First-principles data

Compound, Symmetry, Case, Functional, Remark, Computed E_g (direct) [eV], measured
2H-CuAlO2, P6_3/mmc, at 8 gigapascals, DD-RSH-CAM, -, 4.999, -
Ca4HgO5, I4/m, -, TPSSh, -, 2.636, -
TaGaSeCl4, C2, [100] axis strained uniaxially by -2%, r2SCAN+rVV10, -, 2.089, -
B20 RuGe, P2_13, [111] axis strained uniaxially by -1%, GW (G0W0@HSE06), doubtful, 0.622, "unstrained RuGe (B20 cubic, P213): band gap = 0.15 eV (ceramic, electrical resistivity)"